compound, symmetry, system, experimental value, method, remark, result
MgBeZn2S4, I-42m, -, -, hybrid DFT (HSE06), -, calculated lowest direct bandgap 4.148 eV; directionally averaged hole effective mass (harmonic mean) 0.480 m₀
MoP, P63/mmc, -2% biaxial strain in the (0001) plane, "unstrained MoP (P-6m2): band gap 0 eV (a metal, no gap)", TPSS, -, calculated energy gap 0.0 eV
Mo4SeTe7, P3m1, -3.6% biaxial strain in the (0001) plane, -, DFT (LDA), doubtful: the gap is so narrow that the bands may be inverted, directionally averaged hole effective mass (harmonic mean) 0.643 m₀
huanzalaite (MgWO4), -, -1.5% uniaxial strain along [010], -, hybrid DFT (HSE06), -, longest W–neighbour distance in the first coordination sphere 2.116 angstrom; average strain perpendicular to the loading direction 0.432 %
TaAg8, I4/mmm, -0.8% biaxial strain in the (001) plane, -, DFT (PBEsol), -, out-of-plane strain normal to (001) 1.289 %
KTaO2, R3m, -, -, hybrid DFT (HSE06), -, calculated lowest direct bandgap 2.487 eV
In4SiS4, Cc, +1% uniaxial strain along [010], -, DFT (PBEsol), -, longest In–neighbour distance in the first coordination sphere 3.646 angstrom; average strain perpendicular to the loading direction -0.365 %
CaRuCoO6, P-31m, -, -, DFT (PBEsol), -, D_calc 4.631 g/cm^3; mean NN distance 1.925 angstrom; lattice parameter a 5.019 angstrom; cell parameter along the c axis 9.733 angstrom; average distance from the Ca site to its 6 nearest neighbors 2.366 angstrom